First-principles data

HfO8Zr3 [No. 38], neutral O vacancy defect (VO) (site 4 of 6), cell size N_atoms = 24; GGA-PBEsol; average outward relaxation of the first-neighbor shell around the defect -0.044 angstrom; max. displacement of host atoms 0.097 angstrom
AlCoCu(1 1 0) slab [No. 107], 6.0 Å thick film; PET-OMat-S (machine-learned potential); surface energy 1.7 J/m2
Ga2AlPAs2 [I-4m2]; PET-OMAD-S (machine-learned potential); shear modulus (VRH average) 37.21 GPa; Hill Young's modulus EH 94.67 GPa; elastic stiffness constant C11 127.7 GPa; elastic stiffness constant C12 27.58 GPa; elastic stiffness constant C13 52.40 GPa; elastic stiffness constant C33 102.8 GPa
cubic aluminum monophosphide(1 1 0) slab, 5.8 Å thick film; GGA-PBE; surface energy 1.0 J/m2
CGeSi2 [No. 1]; GGA-PBEsol; lattice parameter a 3.403 angstrom; cell length b 6.019 angstrom; lattice constant c 9.413 angstrom
ZrTiSe2Te2 [Pm], sheet, 2 layers; PBE+D3(BJ); mean nearest-neighbor separation 2.652 angstrom; distance between the outermost atomic planes 9.723 angstrom; average layer-to-layer distance 6.302 angstrom
dihafnium sulfide(10-10) slab [No. 194], 5.8 Å thick film; GGA-PBEsol; workfunction 4.0 eV
O5TaV(0 1 0) slab [No. 11], 9.3 Å thick film; HSE; valence band maximum below the vacuum level 7.4 eV
wurtzite indium monoantimonide(11-20) slab, 7.0 Å thick film; PET-OMat-S (machine-learned potential); surface energy 0.3 J/m2
Pt2SnTe6 [No. 164], neutral Sn antisite on the Pt site (SnPt), cell size N_atoms = 36; GGA-PBE; average outward relaxation of the first-neighbor shell around the defect 0.220 angstrom; max. displacement of host atoms 0.228 angstrom
Zn3Si2GeN6 [P31m], (10-10) surface, 9.4 Å film; r2SCAN+D3(BJ); calculated bandgap 1.0 eV
MgCd3Zn2S6 [P3m1], neutral S vacancy (site 1 of 6), 36-atom cell; GGA-PBE; average outward relaxation of the first-neighbor shell around the defect 0.030 angstrom; max. displacement of host atoms 0.775 angstrom
BaPd2As2 [P4/mmm], K substituting for Ba, 16.7% K; rev-vdW-DF2; DOS within ~0.4 eV of EF 0.612 states/eV per atom
chromic bromide [No. 148]; r2SCAN+rVV10; largest local spin magnetic moment μ_spin 3.045 μB [experiment: ordered moment 2.83 μB (rhombohedral BiI3 type, for Cr, polarized neutron diffraction)]
AsGa2InP2(1 0 0) slab [No. 44], 6.1 Å thick film; GGA-PBE; electron affinity 4.6 eV
InLaPt(10-10) slab [No. 189], 6.6 Å thick film; r²SCAN; workfunction 2.6 eV
MoN4Nb2Ti(11-20) slab [No. 187], 4.4 Å thick film; GGA-PBEsol; workfunction 3.5 eV
BaSbBr [Fdd2]; DFT-LDA (remark: doubtful: it includes the strain energy of another functional's geometry); E_f -1.1 eV/atom
Ge3Si5 [No. 215], neutral Si vacancy defect (VSi) (next to 3 Ge and 1 Si), cell size N_atoms = 32; GGA-PBEsol (remark: doubtful); total magnetic moment per cell 0.275 μB; largest local spin magnetic moment μ_spin 0.054 μB
fcc elemental potassium; GGA-PBE (remark: doubtful); volume per atom 74 A^3/atom [experiment: K (Im-3m): volume 72.23 Å³/atom (78 K, diffraction)]
La2N4O3Si3(1 0 0) slab [No. 113], 7.8 Å thick film; GGA-PBE; calculated lowest direct band-gap energy E_dir 1.842 eV
Al2AsGaSb2 [No. 8], neutral Sb vacancy defect (VSb), cell size N_atoms = 30; r²SCAN; calculated width of the largest electronic gap close to EF 0.242 eV; calculated HOMO-LUMO gap 0.127 eV
antimony selenide iodide [No. 62], Se-site Bi (BiSe), 1 out of 8; PBE+D3(BJ); lattice parameter a 8.701 angstrom; cell length b 4.129 angstrom; lattice constant c 10.48 angstrom; average of the 3 shortest interatomic distances from the doping site 3.017 angstrom; per-atom volume change ΔV/V0 1.906 %
TiMoN2 [P-6m2], neutral O interstitial, 36-atom cell, from the pure elements; GGA-PBE; energy of formation 2.9 eV
HfPtSe6Sn [No. 156], neutral Sn antisite on the Se site (SnSe) (site 5 of 6), cell size N_atoms = 36; r2SCAN+D3(BJ) (remark: doubtful); total magnetic moment per cell 0.216 μB; largest local spin magnetic moment μ_spin 0.012 μB
AlAs2B [No. 160]; HSE06@PBE; calculated width of the largest electronic gap close to EF 1.063 eV; calculated HOMO-LUMO gap 1.063 eV
InGa5Te6 [Cm]; r2SCAN+D3(BJ); lattice parameter a 17.74 angstrom; cell length b 4.121 angstrom; lattice constant c 10.70 angstrom; crystallographic density Dx 5.420 g/cm³; mean nearest-neighbor separation 2.576 angstrom; angle β between the conventional lattice vectors a and c 105.7 degrees
Na2CO3 [C2/m]; r²SCAN; volume per atom 11 A^3/atom [experiment: volume 11.56 Å³/atom (295 K, diffraction)]
Ge5Si6Sn [No. 156], Si-site Mn (MnSi) (site 4 of 6), 1 out of 18; DFT-LDA (remark: doubtful: the moment doesn't fit the electron count, so bands are partly filled on this k-mesh); total magnetic moment per cell 2.876 μB; largest local spin magnetic moment μ_spin 2.791 μB
GeSb2Se4(11-20) slab [No. 166], 7.6 Å thick film; PET-OMAD-S (machine-learned potential); surface energy 0.1 J/m2
MoS2, As substituting for S in a sheet, 1 in 24; GGA-PBEsol; workfunction 5.9 eV
Sn2SiGe3 [P3m1], (11-20) surface, 8.4 Å film, hydrogen-capped; rev-vdW-DF2 (remark: doubtful: it includes the strain energy of another functional's geometry); excess energy per unit surface area vs. the bulk and free H2 molecules 0.405 J/m2